Calculated properties

| crystal | space group | functional | volume [Å³/atom] | experiment |
|---|---|---|---|---|
| Zr₆ON | R32 | r2SCAN | 18.1 | - |
| Sc₂GaTe | P6₃/mmc | r2SCAN | 23.2 | - |
| Ti₄AgGa₇Al₄ | P4/mmm | r2SCAN | 15.4 | - |
| Na₂LiAgP₂O₇ | C222₁ | r²SCAN+rVV10 | 11.7 | - |
| Ba₂Zr₃Ir₇Pt₂Al₅ | Amm2 | r2SCAN | 18.3 | - |
| Ba₂Si₂Te | I4̄2d | r²SCAN+rVV10 | 39.1 | - |
| SrRuO₃ | Pnma | PBEsol | 11.8 | volume 12.08 Å³/atom (diffraction) |
| TeO₃ | Fd3̄m | HSE06 | 15.6 | TeO3 (R-3c): volume 11.27 Å³/atom (diffraction) |
| CaMg₃In₂ | C2/m | r²SCAN+rVV10 | 24.9 | - |
| GdSc₂₂AlTe₁₂S₂₄ | Pmm2 | r²SCAN+rVV10 | 24.9 | - |
| Lu₆WO₁₂ | R3̄ | r2SCAN | 12.9 | - |
| ordered In₀.₅Ga₀.₂₅Al₀.₂₅Te | I4̄2m | r²SCAN+rVV10 | 30.2 | - |
| FrLi₃Al₈Sb₄Te₈ | I4̄m2 | r²SCAN+D4 | 30.7 | - |
| SnGe2 | Imma | r2SCAN | 26.8 | - |
| Ba₂CaRuO₆ | Fm3̄m | r2SCAN | 14.5 | - |
| CdIn₂SiP₄ | I4̄2m | HSE06 | 23.4 | - |
| Ba3Cu2Sc2O5Se2 | I4/mmm | r2SCAN | 17.3 | - |
| Ni₃In₂Sb | P6/mmm | r2SCAN | 17.1 | - |
| Ba₉Ga₈C₄₈ | P6̄m2 | r²SCAN+rVV10 | 15.1 | - |
| VP₂O₆ | C2/c | r2SCAN | 11.6 | - |
| Zr₂TiN₄ | P2/m | r2SCAN | 12.4 | - |
| Si₅O(AsO₄)₆ | R3̄ | r2SCAN | 13.1 | - |
| YAl₂₆B₅₄ | P6/mmm | r2SCAN | 8.6 | - |
| Rh₂BiSb | Amm2 | r²SCAN+rVV10 | 18.9 | - |